First-principles data

compound, space group, case, expt., theory, result
SrZnAl3, I4mm, -, -, r2SCAN, "unscreened plasma frequency 4.66 eV; √⟨v_F²⟩ 8.38 ×10⁵ m/s; ρλ 21.3 ×10⁻¹⁶ Ω m²; ω_p,min 2.48 eV; ω_p,max 5.44 eV; product of resistivity and electron mean free path along the most favourable axis 16.2 ×10⁻¹⁶ Ω m²"
CeNdN2, R-3m, -, -, r2SCAN, free-carrier plasma energy without interband screening 2.44 eV; minimum unscreened ħω_p over polarizations 1.97 eV; energy of the lowest plasmon mode 12.62 eV; total solar absorptance of an opaque surface 65 %; luminous transmittance T_lum for a 10 nm thin film 58 %; hyperbolic bandwidth 0.00 eV
orthorhombic SiP, -, -, band gap = 1.71 eV, r2SCAN, band gap E_g neglecting spin-orbit coupling (r2SCAN) 1.44 eV
GdSi, "Pnma, #62", 155Gd Mössbauer parameters, -, r2SCAN, δ(Gd) relative to the SmPd3 source 0.46 mm/s; eQV_zz(Gd) -1.96 mm/s; EFG tensor eigenvalue V_zz for Gd -4.46 ×10²¹ V/m²; electric field gradient asymmetry η at the gadolinium nucleus 0.10
Sn3Ge, P-4m2, -, -, r2SCAN, small-sphere absorption in water over the 400–700 nm range 8.1 μm²/μm³; small-sphere absorption in water over the 700–1350 nm range 3.5 μm²/μm³
Sr5Zn4Al, "P4/mmm, #123", -, -, r2SCAN, PDOS(E_F) of strontium 4d orbitals per eV per atom of Sr 0.70; PDOS(E_F) of zinc 3d orbitals per eV per atom of Zn 0.004; PDOS(E_F) of aluminum 3p orbitals per eV per atom of Al 0.72
PrCr2B6, "Immm, #71", -, -, r2SCAN, minimum B–B interatomic distance 1.77 Å; first-neighbor distance r(Cr–B) 2.15 Å; first-neighbor distance r(Pr–B) 2.87 Å
GdCrI6, "C2, #5", -, -, r2SCAN+U+rVV10, mean energy of the filled iodine 5p states measured from the valence band edge -1.71 eV